r2SCAN+D3(BJ) gives monoclinic ordered W0.5Mo0.5VSe4 (No. 8) (-1.6% (100) biaxial strain) a unit cell dimension a of 12.95 Å, a unit-cell edge length b of 3.255 Å, a c-axis length of 11.27 Å, a D_calc of 7.162 g cm⁻³, an average distance from each atom to its closest neighbor of 2.467 Å and a minimum first-shell distance around V of 2.411 Å. r2SCAN+D3(BJ) predicts that monoclinic TiZr2S5Se (No. 8) (-1.5% (001) biaxial strain) has a unit cell dimension a of 13.07 Å, a unit-cell edge length b of 3.558 Å, a c-axis length of 8.639 Å, a D_calc of 4.017 g cm⁻³, an average distance from each atom to its closest neighbor of 2.497 Å and a minimum first-shell distance around S of 2.424 Å. r2SCAN predicts that orthorhombic Ti2Pd3NiGe3 (No. 38) has a unit cell dimension a of 3.707 Å, a unit-cell edge length b of 11.29 Å, a c-axis length of 6.513 Å, a D_calc of 8.428 g cm⁻³, an average distance from each atom to its closest neighbor of 2.534 Å and a minimum first-shell distance around Ni of 2.486 Å. r2SCAN+D3(BJ) gives trigonal Hf2Zr2NbS10 (No. 156) a unit cell dimension a of 3.593 Å, a c-axis length of 29.24 Å, a D_calc of 4.841 g cm⁻³, an average distance from each atom to its closest neighbor of 2.533 Å, a minimum first-shell distance around Nb of 2.518 Å and a d_max from Nb to its first coordination shell of 2.518 Å. r2SCAN predicts that tetragonal ordered HgS0.5Se0.25Te0.25 (No. 121) has a unit cell dimension a of 6.164 Å, a c-axis length of 12.32 Å, a D_calc of 7.615 g cm⁻³ and an average distance from each atom to its closest neighbor of 2.637 Å. r2SCAN gives hexagonal LaAg3Al2 (No. 191) a unit cell dimension a of 5.742 Å, a c-axis length of 4.252 Å, a D_calc of 7.065 g cm⁻³ and an average distance from each atom to its closest neighbor of 2.799 Å. Experimentally, LaAg3Al2 (P6/mmm) has a = 5.565, c = 4.521 Å (diffraction). r2SCAN predicts that Ba2Ag3Se2S2 (I4/mmm) has a unit cell dimension a of 4.834 Å, a c-axis length of 19.41 Å, a D_calc of 6.006 g cm⁻³ and an average distance from each atom to its closest neighbor of 2.755 Å. r2SCAN+D3(BJ) gives monoclinic Hf2PtS2Se4 (No. 8) a unit cell dimension a of 13.80 Å, a unit-cell edge length b of 3.679 Å, a c-axis length of 8.615 Å, a D_calc of 7.412 g cm⁻³, an average distance from each atom to its closest neighbor of 2.513 Å and an angle between the a and c axes of the conventional cell of 107.3 °. HSE06 gives monoclinic InAl5As5Sb (No. 8) (+1.6% uniaxial strain parallel to [010]) a unit cell dimension a of 13.65 Å, a unit-cell edge length b of 4.183 Å, a c-axis length of 11.57 Å, a D_calc of 4.142 g cm⁻³, an average distance from each atom to its closest neighbor of 2.486 Å and a minimum first-shell distance around Al of 2.426 Å. PBEsol predicts that monoclinic ordered PbCd2Se1.5Te1.5 (No. 8) (external pressure of 4.5 GPa) has a unit cell dimension a of 7.132 Å, a unit-cell edge length b of 12.48 Å, a c-axis length of 8.128 Å, a D_calc of 7.271 g cm⁻³, an average distance from each atom to its closest neighbor of 2.697 Å and a minimum first-shell distance around Se of 2.557 Å. PBEsol gives Ba7In3O2 (Cmmm) a unit cell dimension a of 5.332 Å, a unit-cell edge length b of 26.18 Å, a c-axis length of 5.482 Å, a D_calc of 5.806 g cm⁻³ and an average distance from each atom to its closest neighbor of 2.897 Å. r2SCAN+D3(BJ) gives C4N5S3 (P-1) a unit cell dimension a of 4.154 Å, a unit-cell edge length b of 8.401 Å, a c-axis length of 9.914 Å, a D_calc of 2.193 g cm⁻³, an average distance from each atom to its closest neighbor of 1.427 Å and a minimum first-shell distance around S of 1.620 Å. Measurements on C4N5S3 (P-1) find a = 4.446, b = 8.407, c = 9.671 Å (single crystal, 293 K, single-crystal X-ray diffraction, on the paper's own axes).